Simulation summary

* RaMg2S2O (Immm, No. 71): r2SCAN calculated smallest direct gap 2.789 eV
* zinc-blende GaN (F-43m, No. 216), uniaxially strained by -3% along [111]: LDA calculated smallest direct gap 2.008 eV [observed: unstrained GaN (cubic, F-43m): band gap = 3.3 eV]
* Pb3SSe2 (P-3m1, No. 164): vdW-DF3-opt2 calculated smallest direct gap 0.337 eV
* ZrSSe (R-3m): HSE06+D3(BJ) calculated smallest direct gap 1.946 eV
* ordered Ga0.8Al0.2N (I-4m2, No. 119): r2SCAN calculated smallest direct gap 2.583 eV [observed: Ga0.8Al0.2N (alloy, wurtzite, P63mc): band gap = 3.88 eV (film, 295 K, optical transmission)]
* MgCdSSe (Pmm2), +1.6% biaxial strain in the (010) plane, other dimensions held: DD-RSH-CAM calculated smallest direct gap 3.049 eV
* B2PSb (P-4m2, No. 115), constrained to the B2PAs lattice: HSE06 calculated smallest direct gap 1.257 eV
* ZnAl4P4S (R3m, No. 160): GW (G0W0 from r2SCAN) calculated smallest direct gap 3.458 eV
* CaMgS2 (Cmcm, No. 63): HSE06 calculated smallest direct gap 4.065 eV
* AgIn5Se8 (P-42m, No. 111): M05-2X calculated smallest direct gap 3.700 eV [observed: band gap = 1.1 eV (polycrystal, UV-vis absorption edge)]
* ordered Sn0.125Ge0.125Si0.75 (R3m, No. 160): LAK calculated smallest direct gap 0.742 eV
* Mg2GaBiO6 (R3, No. 146), under biaxial strain of -3% in the (10-10) plane: QSGW calculated smallest direct gap 4.225 eV
* LaSc2In2N5 (Imm2, No. 44): HISS+SOC calculated smallest direct gap 2.329 eV
* AlB2N3 (Cmc21, No. 36), under biaxial strain of +2% in the (001) plane: B3LYP calculated smallest direct gap 6.278 eV
* TlBiSe2 (R3m): HISS calculated smallest direct gap 0.944 eV
* LaH2I (R-3m, No. 166): HSE06+D3(BJ) calculated smallest direct gap 3.456 eV